AM05 gives SnFCl in P4/nmm (cell parameters taken from PbFCl) a lowest zone-centre optic mode frequency (negative when imaginary) of -47.75 cm^-1.

PET-OMat-S+D3(BJ) (machine-learned potential) gives LiNbO3 in C2/m an atomic volume of 12.0 Å³ per atom. In the lab, LiNbO3 (R3c) shows a volume of 10.62 Å³/atom (293 K, diffraction).